Computed values

According to DFT (PBEsol), HfZr₃C₃N (R3m, no. 160) (+0.8% isotropic strain within the (0001) plane) has a mean atomic volume of 12.5 A^3/atom.
According to DFT (PBE), tausonite (SrTiO₃) (uniaxial strain ε = -3% along [111]) has a mean atomic volume of 12.1 A^3/atom. In experiments on unstrained SrTiO3 (Pm-3m), the volume is 11.85 Å³/atom (diffraction).
At the DFT (PBE) level, CaCeZr2O7 (Imma) (+3% biaxial strain in the (100) plane) shows a mean atomic volume of 14.3 A^3/atom.
According to DFT (PBE), Au2SnSe3 (Imm2) has a mean atomic volume of 29.1 A^3/atom.
According to PET-OMat-S (machine-learned potential), CuMgPI (Pmm2, no. 25) (at 1 gigapascals) has a mean atomic volume of 25.6 A^3/atom.
According to MACE-MPA-0 (machine-learned potential), MnCoAl₂ (P4/mmm, no. 123) has a mean atomic volume of 12.4 A^3/atom.
At the PET-OMat-S (machine-learned potential) level, pyrite-type PdS₂ shows a mean atomic volume of 17.6 A^3/atom. Experimentally, PdS2 (Pbca) has a volume of 18.99 Å³/atom (diffraction).
According to DFT (PBE), HfIr3 (Pm-3m) has a mean atomic volume of 15.6 A^3/atom. When HfIr3 (Pm-3m) is measured, the volume is 15.13 Å³/atom (diffraction).
According to PET-MAD-S 1.6 (machine-learned potential), Ba2TiSnO6 (P4/mmm) (+2.4% biaxial strain in the (001) plane) has a mean atomic volume of 13.9 A^3/atom.
According to DFT (PBE), hcp Au (P63/mmc) has a mean atomic volume of 18.4 A^3/atom. In experiments on Au (P63/mmc), the volume is 17.77 Å³/atom (diffraction).
At the DFT (PBE) level, Al₂Cu (C2/m, no. 12) (-1% isotropic strain within the (001) plane) shows a mean atomic volume of 14.5 A^3/atom. In the lab, unstrained Al2Cu (I4/mcm) shows a volume of 14.96 Å³/atom (diffraction).
At the rev-vdW-DF2 level, CsRbYTlCl₆ (F4̄3m, no. 216) shows a mean atomic volume of 36.0 A^3/atom.
At the MS2 level, anti-CdI2-type Ta₂C (+2% isotropic strain within the (0001) plane) shows a mean atomic volume of 14.0 A^3/atom. In experiments on unstrained Ta2C (P-3m1), the volume is 13.77 Å³/atom (293 K, diffraction).
According to DFT (r2SCAN), ferroelectric LiTaO₃ (R3c, no. 161) (uniaxial strain ε = +0.75% along [112̄0]) has a mean atomic volume of 10.6 A^3/atom. Experimentally, unstrained LiTaO3 (R3c) has a volume of 10.57 Å³/atom (293 K, diffraction).
According to PBE+U, AgCdFeF₆ (P321, no. 150) has a mean atomic volume of 15.1 A^3/atom.
At the DFT (PBE) level, T2-V₅B₂Si (uniaxial strain ε = -1% along [110]) shows a mean atomic volume of 11.2 A^3/atom. In the lab, unstrained V5B2Si (I4/mcm) shows a volume of 11.38 Å³/atom (diffraction).